compound, symmetry, system, method, remark, highest zone-center phonon [cm⁻¹], experiment
La₂NdAg, "I4/mmm, no. 139", -, PET-OMat-S (machine-learned potential), without LO-TO splitting, 101, -
C₆H₁₅N₃O₇, "P2₁, no. 4", -, r2SCAN+D3(BJ), without LO-TO splitting, 3432, -
O3-NaCoO₂, "R-3m, no. 166", +1% uniaxial strain parallel to [1-100], DFT (PBEsol), without LO-TO splitting, 573, "unstrained NaCoO2 (R-3m): highest zone-centre phonon 586 cm⁻¹ (powder, Raman scattering)"
hanawaltite (Hg₇O₃Cl₂), -, "+2% equibiaxial strain in (001), other strain components zero", DFT (PBEsol), without LO-TO splitting, 545, -
PbMgSn2SeS3, Cm, -, PET-OMat-S (machine-learned potential), without LO-TO splitting, 240, -
Li₂CuIn, "F-43m, no. 216", -, MACE-MPA-0 (machine-learned potential), without LO-TO splitting, 373, -
Ni₄Ga₃Ge, "R3, no. 146", -, MACE-MPA-0 (machine-learned potential), without LO-TO splitting, 260, -
Fe₂PtNi₉, "P4/mmm, no. 123", -, EAM (force field), without LO-TO splitting, 309, -